DFT results

According to DFT (PBEsol), NbTi3C2N2 in #139 (fixed HfTi3C2N2 cell) has a resistivity at 300 K of 24 μΩ cm. At the PET-OMat-S (machine-learned potential) level, PbMgSSe in #12 shows a volume of 29 Å³ per atom. At the HSE06+BSE level, NaTaO3 (sodium tantalate) in #148 shows a binding energy of the lowest direct exciton of 1.616 eV, an energy of the lowest bright exciton of 4.732 eV and a refractive index at 589 nm with excitons of 2.001. According to HSE06+D3, Pb2CdI6 in #162 (-2.25% (0001) biaxial strain) (remark: without LO-TO splitting) has a top optical phonon of 125 cm⁻¹. At the DFT (r2SCAN) level, Ga3NAs2 in P3m1 (at 6 GPa) shows a calculated band gap of 0.0 eV. According to optPBE-vdW, Mg2Cu3Sb in P-3m1 has a volume of 17 Å³ per atom. At the hybrid DFT (HSE06) level, Si7C in Pmm2 (+2.4% uniaxial strain along [010], other dimensions held) shows a calculated band gap of 0.2 eV. Experimentally, unstrained CrB2 (hexagonal C32 (AlB2-type), P6/mmm) has an ordered moment of 0.5 μB (single crystal, for Cr, neutron scattering). At the DFT (PBEsol) level, AlB2-type chromium diboride (under +2.25% shear between [1-100] and [11-20]) shows a density of states within about 0.2 eV of the Fermi level of 0.857 states/eV per atom, a mean Fermi velocity of 2.688 10⁵ m/s, a spin polarisation near the Fermi level of 56.08 %, a largest spin moment on one atom of 0.547 μB, an energy relative to the unstrained cell of 2.387 meV/atom and a shear stress of 4.628 GPa. At the DFT (r2SCAN) level, ordered Al0.25In0.75P in #8 shows a longitudinal speed of sound in a polycrystal of 5.393 km/s, a transverse speed of sound in a polycrystal of 2.978 km/s and an elastic Debye temperature of 341.1 K. At the hybrid DFT (HSE06) level, Ba2AgAs in #166 shows a calculated band gap of 1.1 eV. At the BLYP+D4 level, ordered BeHgS0.5Te1.5 in #25 shows a volume of 26 Å³ per atom. Measurements on ZnSe (zincblende, F-43m) find a band gap of 2.7 eV (298 K). According to hybrid DFT (HSE06), ZnSe in P42/mnm has a calculated smallest direct gap of 2.558 eV. According to DFT (r2SCAN), CaZnOTe in #186 has a lowest optical phonon at the zone centre (negative if imaginary) of 42.25 cm⁻¹. At the DD-RSH-CAM level, Li3Ag2AuAt6 in #157 shows a calculated smallest direct gap of 2.617 eV. At the DFT (r2SCAN) level, Nb3Pd in #65 shows a lattice constant a of 3.408 Å, a lattice constant b of 4.412 Å, a lattice constant c of 9.091 Å, a density of 9.356 g/cm³ and a mean distance to the nearest neighbour of 2.773 Å. According to LAK, PdAl2 in #225 (+3.6% (001) biaxial strain, out-of-plane dimension fixed) has a density of states within about 0.2 eV of the Fermi level of 0.389 states/eV per atom, a mean Fermi velocity of 10.75 10⁵ m/s, an energy relative to the unstrained cell of 31.03 meV/atom and a mean in-plane stress, positive in tension of 7.143 GPa. At the r²SCAN+rVV10 level, Ge2TiF8 in #12 shows a lattice constant a of 9.154 Å, a lattice constant b of 7.033 Å, a density of 3.671 g/cm³, a mean distance to the nearest neighbour of 1.864 Å and a β of the conventional cell of 105.1 °. At the mBEEF level, NaBe4As3 in #166 shows a hole mass (harmonic mean over directions) of 0.349 m_e. At the DFT (PBEsol) level, La2O2Te (lanthanum oxytelluride) in #139 shows a bulk modulus of 74 GPa. At the PET-OMAD-S (machine-learned potential) level, In2Te in #63 (-1% (100) biaxial strain) shows a volume of 29 Å³ per atom. According to optPBE-vdW, NbCr2C2N in Amm2 (on the lattice of NbW2C2N) has a calculated band gap of 0.0 eV. At the BLYP level, Cd6Si2N in #225 (fixed Mg6Si2N cell) shows a density of states within about 0.2 eV of the Fermi level of 0.284 states/eV per atom. Experiment gives FeRh2Sb (phase not stated) a saturation moment per atom of 0.7 μB (77 K, in 7 kOe). According to WC, FeRh2Sb in I4/mmm has a net moment of 0.8 μB per atom. At the PET-OMAD-S+D3(BJ) (machine-learned potential) level, Ag2HgSnS4 in #121 shows a volume of 23 Å³ per atom.